Computed values

| formula | method | lattice parameter a [angstrom] | lattice parameter b [angstrom] | lattice parameter c [angstrom] | theoretical density [g/cm³] | mean distance to the closest neighbouring atom [angstrom] | angle β between the conventional lattice vectors a and c [degrees] | lab value |
|---|---|---|---|---|---|---|---|---|
| arsenopyrite iron sulfarsenide | DFT (LDA) | 5.630 | 5.560 | 5.654 | 6.604 | 2.211 | 112.3 | a = 5.761, b = 5.684, c = 5.767 Å (single crystal, 298 K, single-crystal X-ray diffraction, on the paper's own axes), density = 6.07 g/cm³ (arsenopyrite) |